Crystal & Space group & Theory & Volume [Å³/atom] & observed \\
\hline
triclinic C$_{10}$HgMn$_2$O$_{10}$ & P$\bar{1}$ & r2SCAN+rVV10 & 14.7 & volume 16.19 Å³/atom (diffraction) \\